Computed values

Q: What does DFT-PBEsol give for CrTaN2 (Cm) (remark: not the ground state)?
A: The net moment is 0.4 μB/atom.

Q: What does DFT-PBE give for the (0001) surface of D019 MoCo3 (P63/mmc) (4.1 Å film)?
A: The net moment is 0.5 μB/atom.

Q: What does DFT-r2SCAN give for Heusler VCo2Al?
A: The net moment is 0.5 μB/atom.
In the lab, it shows a saturation moment per atom of 0.46 μB (L2_1).

Task: estimate the DFT-PBEsol result for CuFeSe2 (P3m1).
Answer: net moment 0.9 μB/atom

Task: estimate the rev-vdW-DF2 result for MnBi (P63/mmc).
Answer: net moment 1.7 μB/atom
When it is measured, the saturation moment per atom is 1.9 μB (NiAs type).

Q: What does DFT-PBE give for a (100)-oriented film of MnAlGe (about 10 Å thick)?
A: The net moment is 0.8 μB/atom.

Q: What does rev-vdW-DF2 give for NiO8Cl2 (R-3)?
A: The net moment is 0.2 μB/atom.

Task: estimate the DFT-PBEsol result for the (001) face of MgMnGe (P4/nmm) (12.9 Å film).
Answer: net moment 0.6 μB/atom

Task: estimate the DFT-r2SCAN result for antiperovskite Sm3InN.
Answer: net moment 3.3 μB/atom

Task: estimate the DFT-r2SCAN result for an atomically thin sheet of VSe2 (P-3m1) (4 layers) (remark: not the ground state).
Answer: net moment 0.3 μB/atom

Q: What does DFT (LDA) give for the (0001) face of Mn3Ga (P63/mmc) (8.1 Å film)?
A: The net moment is 0.2 μB/atom.

Task: estimate the DFT-PBE result for KMnS2 (C2/c).
Answer: net moment 0.5 μB/atom

Q: What does DFT-PBEsol give for the (0001) face of Fe2Mn (P-3m1) (6.0 Å film) (remark: not the ground state; doubtful)?
A: The net moment is 0.6 μB/atom.

Task: estimate the DFT-PBE result for the (100) face of VNbO4 (P-421m) (4.7 Å film).
Answer: net moment 0.3 μB/atom

Task: estimate the DFT-r2SCAN result for the (110) face of RuCoPtNi (P4mm) (3.7 Å film) (remark: doubtful).
Answer: net moment 1.1 μB/atom

Task: estimate the DFT-r2SCAN result for Ca2Ir2SO5 (Cm).
Answer: net moment 0.0 μB/atom

Q: What does DFT-PBEsol give for the (11-20) face of MnZnSe2 (P3m1) (4.0 Å film)?
A: The net moment is 1.2 μB/atom.

Q: What does DFT-r2SCAN give for the (110) surface of CsCl-type SiCo (Pm-3m) (5.9 Å film)?
A: The net moment is 0.3 μB/atom.

Task: estimate the DFT-HSE06 result for 1T-CrTe2.
Answer: net moment 0.9 μB/atom
Experimentally, CrTe2 (P-3m1) has a saturation moment per atom of 0.7 μB (magnetisation).

Q: What does PBE+U give for HfNbV2O8 (Pmmm)?
A: The net moment is 0.2 μB/atom.

Task: estimate the DFT-PBEsol result for the (010) face of FeNbO4 (Cmmm) (13.4 Å film) (remark: not the ground state).
Answer: net moment 0.8 μB/atom

Q: What does DFT (LDA) give for Co2NiCu (C2/m)?
A: The net moment is 0.9 μB/atom.

Task: estimate the DFT-PBEsol result for the (110) surface of B2 NiMn (Pm-3m) (6.1 Å film).
Answer: net moment 2.2 μB/atom

Q: What does DFT-PBE give for the (110) surface of FePd3 (Pmmm) (4.5 Å film)?
A: The net moment is 1.0 μB/atom.

Task: estimate the LDA (VWN) result for CrSiTe3 (R-3).
Answer: net moment 0.6 μB/atom
Measurements on it find a saturation moment per atom of 0.572 μB (single crystal, 2 K, SQUID magnetometry).

Q: What does DFT-r2SCAN give for a (100)-oriented film of ThCo2As2 (about 8 Å thick (on the ordered crystal's own axes), with Ru for the outermost Co)?
A: The net moment is 0.1 μB/atom.

Q: What does DFT-PBE give for a (001) film of NbC (about 9 Å thick, with Cr for the outermost Nb)?
A: The net moment is 0.5 μB/atom.

Q: What does DFT (LDA) give for Ni2TiO4 (Fd-3m)?
A: The net moment is 0.6 μB/atom.

Task: estimate the DFT-PBEsol result for CoAg2Cu (C2/m).
Answer: net moment 0.4 μB/atom

Task: estimate the DFT-HSE06 result for calcite-type NiCO3 (remark: not the ground state).
Answer: net moment 0.4 μB/atom

Task: estimate the DFT-PBEsol result for the (110) face of tetrataenite (NiFe) (7.0 Å film).
Answer: net moment 1.7 μB/atom

Q: What does DFT (LDA) give for the (110) surface of B2 FeRh (Pm-3m) (10.5 Å film)?
A: The net moment is 2.1 μB/atom.